{"compound": "C14H4Br10", "space_group": "P-1", "system": "at 1 GPa", "method": "r²SCAN+D3(BJ)", "atomic volume [Å³ per atom]": 16, "measured": "C14H4Br10 (P-1) at ambient pressure: volume 17.65 Å³/atom (273 K, diffraction)"}